According to DFT (r2SCAN), barium strontium vanadium oxide (Ba2SrV2O8) (No. 12) has a density of 4.11 g/cm³, an energy relative to the most stable decomposition products of 120 meV atom⁻¹ and a cohesive energy of the solid of 5.94 eV atom⁻¹. At the DFT (r2SCAN) level, TlFeO2 (R32) shows a ΔEf of -1.35 eV atom⁻¹. At the DFT-PBE level, ytterbium hexaboride (No. 221) shows a ΔEf of -0.41 eV atom⁻¹. When ZrGeO4 (I41/a) is measured, the volume is 10.41 Å³/atom (diffraction). At the DFT-PBE level, zirconium germanate (No. 141) shows a volume per atom of 12.1 Å^3/atom. According to r²SCAN+rVV10, Tl3TaS4 (I-43m) has a magnetization M of 0.00 μ_B/atom. According to DFT (r2SCAN), BeGeN2 (No. 33) has a ΔEf of -0.76 eV atom⁻¹. According to DFT-PBE, ruthenium boride (Ru2B3) (No. 194) has a ΔEf of -0.33 eV atom⁻¹. At the hybrid DFT (HSE06) level, Tm(OH)3 (Cc) (remark: 4f levels left out) shows a calculated minimum direct band gap of 6.86 eV. In the lab, RbGeI3 (Pm-3m) shows a volume of 43.07 Å³/atom (diffraction). At the DFT (r2SCAN) level, rubidium germanium iodide (No. 221) shows a volume per atom of 41.2 Å^3/atom. According to hybrid DFT (HSE06), BaCuThPS2 (No. 63) has a ΔEf of -1.69 eV atom⁻¹. According to hybrid DFT (HSE06), Ba2SnOS3 (No. 40) has a calculated E_gap of 3.77 eV. At the DFT (r2SCAN) level, copper manganese tungsten telluride (CuMnWTe4) (No. 112) shows a ΔEf of -0.13 eV atom⁻¹. As measured, Rb2BeF4 (Pnma) has a volume of 16.21 Å³/atom (diffraction). According to DFT-PBE, Rb2BeF4 (P-3m1) has a volume per atom of 19.1 Å^3/atom. At the DFT-PBE level, intermetallic Np3Ru2Bi (No. 123) shows a density of 14.05 g/cm³, an energy relative to the most stable decomposition products of 81 meV atom⁻¹, a cohesive energy of the solid of 5.23 eV atom⁻¹ and a total density of states (TDOS) at EF of 2.05 per eV per atom. According to r²SCAN+U, Sr2MnO3(OH) (No. 4) has a calculated E_gap of 0.00 eV. According to hybrid DFT (HSE06), K3LuV2O8 (P-3m1) has a calculated E_gap of 4.99 eV.